- filled skutterudite Ru₄LaP₁₂: r²SCAN0 V/N 15.2 A^3/atom
- rock-salt YN (Fm3̄m, No. 225): BEEF-vdW V/N 14.8 A^3/atom; vs expt.: volume 14.65 Å³/atom (diffraction)